At the GGA-PBEsol level, trigonal N5Nb2Ti2V [#156] (remark: without LO-TO splitting) shows a highest optical phonon frequency at Γ of 645 cm^-1.
According to GGA-PBEsol, cubic Ac4Cl4SSe3 [#215] has a relative permittivity εr (electronic contribution, averaged over directions) of 5.092, a n∞ (orientational average) of 2.256 and an optical anisotropy Δn (ne − no) of 0.000.
According to r²SCAN, orthorhombic AlGa2N2P [#44] ((100) biaxial strain, ε = +1.5%) has a strain energy per atom of 6.333 meV/atom and a half-trace of the in-plane stress tensor (compression negative) of 4.941 GPa.
At the HSE level, AgCd2AlSe4 [I-42m] shows a calculated Eg^dir of 1.810 eV.
At the r²SCAN level, CaTlSbBr5Cl [P1] shows a ρ of 4.052 g/cc, a mean NN distance of 2.821 Å, an a-axis lattice constant of 7.081 Å, a b-axis lattice constant of 7.274 Å, a c lattice constant of 7.297 Å and a mean nearest-neighbour (NN) distance of chlorine for a coordination number of 2 of 2.704 Å.
At the r²SCAN level, orthorhombic CGeTa3 [#63] shows a lowest ω_opt(Γ) (< 0 if imaginary) of 86.03 cm^-1.
At the PBEsol+SOC level, Heusler Ag2CeIn shows a N(E) within ~0.2 eV of EF of 1.992 states/eV per atom, a largest local magnetic moment (spin contribution) of 0.566 μ_B and a largest magnitude of the atomic orbital moment μL of 0.573 μ_B. As measured, it has an ordered moment of 0.97 μB (L2_1 (Heusler), for Ce, neutron diffraction).
At the optB88-vdW level, orthorhombic MoN2Zr [#59] shows a N(E) within ~0.2 eV of EF of 0.538 states/eV per atom.
At the MACE-MPA-0 (machine-learned potential) level, tetragonal GeSi3Ti4Y4 [#107] shows an isotropic aggregate VS of 3.356 km/s and a θD from the mean sound velocity of 405.1 K.
According to WC, HgGeO3 [R-3c] has a mean atomic volume of 10.9 Å³/atom.
According to GGA-PBEsol, CaF2 [Fm-3m] (+1% uniaxial strain along [110]) has a lowest ω_opt(Γ) (< 0 if imaginary) of 239.0 cm^-1, a relative permittivity εr (electronic contribution, averaged over directions) of 2.321 and a n∞ (orientational average) of 1.524. In experiments on unstrained CaF2 (Fm-3m), the refractive index is 1.4 (average value). In experiments on unstrained CaF2 (fluorite, Fm-3m), the electronic permittivity is 2.05 (300 K, FT-IR reflectivity and transmittance with Lorentz fit).
At the r²SCAN level, orthorhombic Au5Ti [#65] shows a longest Ti–X distance (X = first-shell neighbor) of 2.918 Å.
At the HSE level, CdHgZn2Te4 [P3m1] shows a calculated Eg^dir of 1.113 eV.
At the r²SCAN level, cubic spinel Ge3N4 (ε_[001] = -2%, uniaxial) (remark: without LO-TO splitting) shows a highest optical phonon frequency at Γ of 864 cm^-1. Measurements on unstrained Ge3N4 (Fd-3m) find a highest zone-centre phonon of 856 cm⁻¹ (powder, Raman spectroscopy).
At the MACE-MPA-0 (machine-learned potential) level, orthorhombic STi [#63] shows an E_f of -1.45 eV atom⁻¹. As measured, STi (P63/mmc) has a formation enthalpy of -65 kcal/mol (298 K).
At the MACE-MPA-0 (machine-learned potential) level, orthorhombic Ag2BaCaSn2 [#44] ((100) biaxial strain, ε = -0.75%) shows a mean atomic volume of 27.9 Å³/atom.